Simulation summary

Sc2Cu2S5 [P42/m, tetragonal] by PBEsol (remark: without LO-TO splitting) => highest phonon wavenumber at q = 0 (without LO–TO splitting) 348 cm-1
coesite (silicon(IV) oxide), uniaxial strain ∥ [001]: -2.4% by HSE06 => volume per atom 11.4 Å³ per atom; vs lab value: unstrained SiO2 (C2/c): volume = 11.39 Å³/atom (diffraction)
LaGd5IrSe2 [Amm2, orthorhombic] by HSE06 (remark: doubtful: it includes the strain energy of another functional's geometry) => E_f -0.93 eV atom⁻¹
Rb2SrF2I2 [I4/mmm, tetragonal] by r2SCAN => elastic Debye temperature θ_D 183.2 K